DFT results

Compound  Symmetry  System  Functional  Remark  Result  lab value
C₁₈H₁₄N₂O₂S₂  P2₁/c  -  rVV10  -  calculated minimum direct energy gap 1.893 eV  optical gap = 2.46 eV (diffuse reflectance)
ZrSnS4  P-4m2  -  hybrid DFT (HSE06)  -  calculated minimum direct energy gap 1.808 eV  -
CdHg₂Te₃  Cmc2₁  -  hybrid DFT (HSE06)  -  calculated minimum direct energy gap 0.476 eV  -
B₄Li₄SSe₆Te  P1  -  hybrid DFT (HSE06)  -  calculated minimum direct energy gap 2.716 eV  -
CaCdNb₄O₁₂  C2/m  -0.5% [010] uniaxial strain  hybrid DFT (HSE06)  -  calculated minimum direct energy gap 4.912 eV; strain-induced change in total energy 0.216 meV per atom; uniaxial stress (+ tensile, − compressive) -0.949 GPa  -
AlAsGa₆P₆  R3m  at 3 gigapascals  hybrid DFT (HSE06)  -  calculated minimum direct energy gap 2.396 eV  -
Li₂MgS₄Sn  I4̄  lattice fixed to that of Li₂MgGeS₄  DFT (r2SCAN)  -  calculated minimum direct energy gap 3.107 eV  -
GeSe2  I-42d  at 2 GPa  DFT (PBEsol)  doubtful: it relaxed to a cell whose proportions differ from the given one's by over 8%  calculated minimum direct energy gap 1.377 eV  GeSe2 (P21/c) at ambient pressure: band gap = 2.5 eV (crystalline)